compound & space group & case & experimental value & theory & average volume per atom [Å^3/atom] \\
\hline
Cr3O6Ru & C2 & - & - & r2SCAN & 10 \\
CuIn14PS16Se16Sr8 & Pm & - & - & HSEsol & 26 \\
W2C & P-31m & - & - & r2SCAN & 12 \\
B6MgTi2 & P6/mmm & - & - & r2SCAN & 9 \\
CuO4V & P-1 & - & - & r2SCAN+U & 10 \\
BaBe13 & Fm-3c & - & - & r2SCAN & 11 \\
cubic perovskite CdCsF3 & Pm-3m & - & - & r2SCAN+rVV10 & 18 \\
CuMo7N32TcZn23 & P1 & - & - & r2SCANh & 12 \\
AlHf9Si4 & I4/mcm & - & - & r2SCAN & 19 \\
Cu2Pb6S8Sr & C222 & - & - & r2SCAN & 25 \\
YAs & P63/mmc & - & YAs (Fm-3m): volume 24.21 Å³/atom (diffraction) & r2SCAN+rVV10 & 30 \\
GeSe & Pnma & spin-restricted & - & r2SCAN+D4 & 26 \\
Al3PdTa2 & P6_3/mmc & - & - & r2SCAN & 15 \\
GeLaNi & I4_1md & - & - & r2SCAN & 21 \\
Ba2ThO4 & Pbam & - & - & r2SCAN & 19 \\
Be3CuScZn & P-6m2 & - & - & r2SCAN & 12 \\